Computed values

- Cu2CoHfSe4 in I-42m: LDA (remark: doubtful: it includes the strain energy of another functional's geometry) energy of formation -0.25 eV per atom
- HfZr4In in Cmmm: LDA (remark: doubtful: it includes the strain energy of another functional's geometry) energy of formation -0.14 eV per atom
- TiCoCu in Cmcm: RPA@PBEsol (remark: doubtful: it includes the strain energy of another functional's geometry) energy of formation -0.21 eV per atom
- Ni4Si in P4/nmm: r2SCAN (remark: doubtful: it includes the strain energy of another functional's geometry) energy of formation -0.18 eV per atom
- V6WNb in P4/mmm: SevenNet-l3i5 (machine-learned potential) energy of formation -0.01 eV per atom
- Pt3Pd5 in I-4m2: PET-OMat-S (machine-learned potential) energy of formation -0.04 eV per atom
- FePt in Pm-3m: SevenNet-l3i5 (machine-learned potential) (remark: not the ground state) energy of formation -0.17 eV per atom [measured: FePt (P4/mmm): formation enthalpy = -45.9 kJ/mol (give or take 0.02)]
- Lu2ZnPtO6 in C2/m: PBEsol energy of formation -2.22 eV per atom
- CaZnAs in C2/m: SCAN (remark: doubtful: it includes the strain energy of another functional's geometry) energy of formation -0.85 eV per atom
- MgFeRh4Al2 in P4/mmm: MACE-MPA-0 (machine-learned potential) energy of formation -0.75 eV per atom
- Li3AgCl4 in R3m: r2SCAN energy of formation -1.70 eV per atom
- CdInN in P4/nmm: r2SCAN+rVV10 energy of formation 0.33 eV per atom
- NbRe2S2Se4 in P3m1: r2SCAN+rVV10 (remark: doubtful: it includes the strain energy of another functional's geometry) energy of formation -0.52 eV per atom
- BeMg3S2Se2 in R3m: PBEsol energy of formation -1.11 eV per atom
- Fe8Co4SnGe3 in P-43m: r2SCAN-L (remark: doubtful: it includes the strain energy of another functional's geometry) energy of formation -0.08 eV per atom
- CuAgAl2S3Te in Pm: PBEsol+D3 (remark: doubtful: it includes the strain energy of another functional's geometry) energy of formation -0.59 eV per atom
- SiSb3 in R-3m: PBEsol energy of formation 0.18 eV per atom
- NbZr2TiN2 in Amm2: PBEsol energy of formation -1.32 eV per atom
- Fe2Ni9Pb in P4/mmm: r2SCAN energy of formation -0.01 eV per atom
- BeCd2S2Se in I4mm: PBEsol energy of formation -0.36 eV per atom
- RbNaPb2P2 in P3m1: r2SCAN+SOC energy of formation -0.34 eV per atom
- LiTaO2 in P3m1, ordering with P3m1 symmetry, 25% of pairs unlike: AM05 (remark: doubtful: it includes the strain energy of another functional's geometry) energy of formation -1.89 eV per atom
- AgCuBr6 in R-3: PBEsol energy of formation -0.23 eV per atom
- Pb5HgS4Se2 in P-6m2: SevenNet-0 (machine-learned potential) energy of formation -0.39 eV per atom
- Cs3TiF6 in I4/mmm: LDA energy of formation -3.16 eV per atom
- AgCo2Sn4 in R-3m: HSE06 (remark: doubtful: it includes the strain energy of another functional's geometry) energy of formation 0.14 eV per atom
- PbZn5S6 in P3m1: PET-OMat-S (machine-learned potential) energy of formation -0.71 eV per atom
- Sn5Hg2Se3Te4 in Imm2: vdW-DF2 (remark: doubtful: it includes the strain energy of another functional's geometry) energy of formation -0.08 eV per atom
- Ga6PAs5 in R3: SCAN (remark: doubtful: it includes the strain energy of another functional's geometry) energy of formation -0.38 eV per atom
- Ru2NiPtSi2 in P4/mmm: RPA@r2SCAN energy of formation -0.25 eV per atom
- MgHgSn2P4 in I-4: PBEsol energy of formation -0.14 eV per atom
- Ag7Al in Fm-3m: r2SCAN+SOC energy of formation -0.02 eV per atom